Compound; Space group; System; experimental value; Method; Remark; Result
tetragonal Ga₂Mg₂Ca; I4/mmm; -; -; TM; doubtful: the cell isn't fully relaxed; heat of formation -0.31 eV atom⁻¹
hexagonal AgYSi; P6̄m2; -; -; r²SCAN; -; "DOS near EF (about ±0.2 eV) 0.465 states/eV per atom; average Fermi velocity 5.940 10⁵ m/s; VRH shear modulus G 42.17 GPa; Young's modulus E in the Hill approximation 107.8 GPa; single-crystal elastic constant C11 196.8 GPa; single-crystal elastic constant C12 67.07 GPa"
trigonal Ga₂NiRh₃; P3̄m1; +1.5% shear strain between [0001] and [11-20]; -; rVV10; -; net magnetic moment μ 0.23 μB/atom
tetragonal Pt₂ZrCa; P4/mmm; -; -; r²SCAN; -; "ħω_p (directional average) 5.176 eV; in-plane Drude plasma frequency 5.423 eV; free-carrier plasma energy in the c direction 4.641 eV; direction-averaged ρλ 12.05 10⁻¹⁶ Ω m²; ρλ figure of merit for basal-plane transport 11.77 10⁻¹⁶ Ω m²; ρ0λ along c 12.68 10⁻¹⁶ Ω m²"
tetragonal In₂Zn₂NiPdNb₂; P4̄m2; -; -; r²SCAN; -; "crystallographic density Dx 9.095 g/cm^3; average distance from each atom to its closest neighbor 2.754 angstrom; a-axis lattice constant 4.234 angstrom; c-axis lattice parameter 7.243 angstrom; mean Nb-site bond distance (CN = 14) 2.965 angstrom"
orthorhombic Pb₂RbCsI₆; Pmn2₁; -; -; AM05; -; me* 0.50 m_e
rhombohedral AlSr; R3̄m; -; -; optB88-vdW; -; "DOS near EF (about ±0.2 eV) 0.615 states/eV per atom; average Fermi velocity 3.114 10⁵ m/s"
trigonal V₂LiNaS₄; P3̄m1; -; -; GGA-PBEsol; -; V/N 15.0 Å3/atom
NbO-type MoN; -; -; MoN (P63mc): volume 10.01 Å³/atom (diffraction); GGA-PBEsol; -; V/N 11.3 Å3/atom
orthorhombic AlGa₃P₄; Amm2; -; -; r²SCAN; without LO-TO splitting; highest optical phonon frequency at Γ 442 cm⁻¹
tetragonal Al₄InP₃As₂; I4̄m2; -; -; r²SCAN; -; mh* (harmonic average over directions) 0.337 m_e
hexagonal IrNaTe₂; P6₃/mmc; -; -; HSE; -; calculated smallest direct gap 1.313 eV
cubic PtYLiSi; F4̄3m; -; -; AM05; -; heat of formation -0.84 eV atom⁻¹
Heusler InPd₂Mg; -; -; -; rVV10; without LO-TO splitting; highest optical phonon frequency at Γ 230 cm⁻¹
orthorhombic AlBP₂; Pmn2₁; +0.8% uniaxial strain along [001]; -; M11; -; calculated smallest direct gap 5.617 eV
tetragonal Sn₂Nb; I4/mmm; -; -; GGA-PBEsol; -; electrical resistivity at 300 K 14.2 μΩ cm